GGA-PBEsol predicts that SrMnSi (strontium manganese silicide) (P4/nmm) has a density of 4.076 g/cm³, a mean distance to the nearest neighbour of 2.616 Å, a lattice constant a of 3.929 Å, a lattice constant c of 9.007 Å and a mean distance from the Si site to its 4 nearest neighbours of 2.347 Å.

SevenNet-0 (machine-learned potential) gives the Sc-Pd-Pt-Ga compound Sc4PdPt2Ga (R-3m) (+0.75% [0001] uniaxial strain) an energy relative to the unstrained cell of 0.144 meV/atom and a uniaxial stress, positive in tension of 0.338 GPa.

r²SCAN gives the Mn-Cu-In compound MnCu4In (F-43m) (up-up-down-down spin configuration) (remark: doubtful) an energy relative to the parallel start of 66.41 meV per Mn atom.

mBEEF gives C2 Hf3 S2 Sc1 (P3m1) a volume of 15 Å³ per atom.

GW (G0W0@HSE06) predicts that Cs1 Na2 O1 Se3 Ta1 (Cm) has a computed smallest direct gap of 4.641 eV.

HSE gives the Cu-Fe-Bi compound CuFeBi (P4/nmm) a density of states within about 0.2 eV of the Fermi level of 0.255 states/eV per atom, a spin polarisation near the Fermi level of 3.27 % and a largest spin moment on one atom of 3.089 μB.

r2SCAN+SOC gives Br4 Cl2 Ir1 K2 (I4/mmm) a magnetic moment of 0.1 μB per atom.

optB88-vdW predicts that the Nb-Ir-Pd compound Nb5Ir4Pd (P4/mmm) (+2% [001] uniaxial strain) has a density of states within about 0.2 eV of the Fermi level of 0.860 states/eV per atom.

In the lab, BaPt (P63/mmc) shows a volume of 30.01 Å³/atom (293 K, diffraction). HSE gives the Ba-Pt compound BaPt (P63/mmc) a volume of 31 Å³ per atom.

r²SCAN predicts that Mg1 Mn2 Se1 Te2 (Immm) (remark: not the ground state; without LO-TO splitting) has a highest zone-center phonon of 217 cm⁻¹.

r²SCAN gives the W-Mn-Fe-Ga compound WMnFeGa (P4222) (external pressure of 5 GPa) a volume of 12 Å³ per atom.

HSE predicts that A15 V3Pd (+2.4% shear, axes [110] and [001]) has a density of states within about 0.2 eV of the Fermi level of 1.125 states/eV per atom, an energy relative to the unstrained cell of 1.877 meV/atom and a shear stress of 1.860 GPa.

GGA-PBEsol predicts that the Ni-Ag-Cu-In compound Ni2AgCuIn2 (P3m1) has a volume of 15 Å³ per atom.

LDA gives C7H8S (P21) (at 6 GPa) a computed smallest direct gap of 3.181 eV.

GGA-PBEsol predicts that As1 B6 N1 P4 (P3m1) has an elastic Debye temperature of 789.4 K.

In experiments on unstrained RhIn (Pm-3m), the volume is 16.32 Å³/atom (diffraction). AM05 predicts that B2 RhIn (+1% isotropic strain within the (110) plane) has a volume of 16 Å³ per atom.

HSEsol gives Al3 Au2 Ga1 Mn2 Rh4 Ti4 (Fmm2) (+3% [010] uniaxial strain) a computed band gap of 0.0 eV.

WC gives Ba2CaS3 (barium calcium sulfide) (P-3m1) an elastic constant C33 of 82.37 GPa, an elastic constant C44 of 38.80 GPa, a Poisson's ratio (Hill average) of 0.260, a longitudinal speed of sound in a polycrystal of 4.724 km/s, a transverse speed of sound in a polycrystal of 2.692 km/s and an elastic Debye temperature of 291.2 K.

rev-vdW-DF2 gives Cr2Se2ClI (Pmm2) a volume of 24 Å³ per atom.

r2SCAN+D3(BJ)+SOC gives C1 I1 N1 (R3m) (remark: doubtful) an electron effective mass of 0.93 electron masses.

HSEsol predicts that Ag2ZnGeSe4 (I-42m) has a computed smallest direct gap of 0.688 eV.

GGA-PBEsol predicts that Hg3 Se5 Te1 Zn3 (P3m1) has a formation energy of -0.4 eV per atom.

EAM (force field) predicts that the Ta-Mo compound TaMo8 (I4/mmm) (external pressure of 1.5 GPa) has a volume of 16 Å³ per atom.

As measured, MgBi2O6 (P42/mnm) has a band gap of 1.8 eV (approximate, n-type conducting). HSE gives MgBi2O6 (magnesium bismuth oxide) (Cmmm) a computed band gap of 0.3 eV.

r2SCAN+rVV10 predicts that Br2 C1 Se4 (Pna21) has a computed band gap of 1.6 eV.

LDA predicts that C10H10Au2Cl2N2O2 (P-1) has a computed smallest direct gap of 2.128 eV.

r2SCAN+rVV10 predicts that C3H5ClN2O (P21/c) has a formation energy of -0.3 eV per atom.

GGA-PBEsol gives Zr2Ir3CuSi4 (zirconium iridium copper silicide) (P-4m2) a volume of 15 Å³ per atom.

GGA-PBEsol gives CaLaPd2As2 (calcium lanthanum palladium arsenide) (P-3m1) (-0.75% isotropic strain within the (0001) plane) a computed band gap of 0.0 eV.

r2SCAN+rVV10 predicts that the Cr-Sn compound CrSn2 (Fddd) has a formation energy of 0.2 eV per atom.

optB88-vdW gives Mg2Si (magnesium silicide) (Fm-3m) a lowest optical phonon at the zone centre (negative if imaginary) of 257.0 cm⁻¹.

HSE predicts that ReSTe (Cm) has a density of states within about 0.4 eV of the Fermi level of 0.187 states/eV per atom.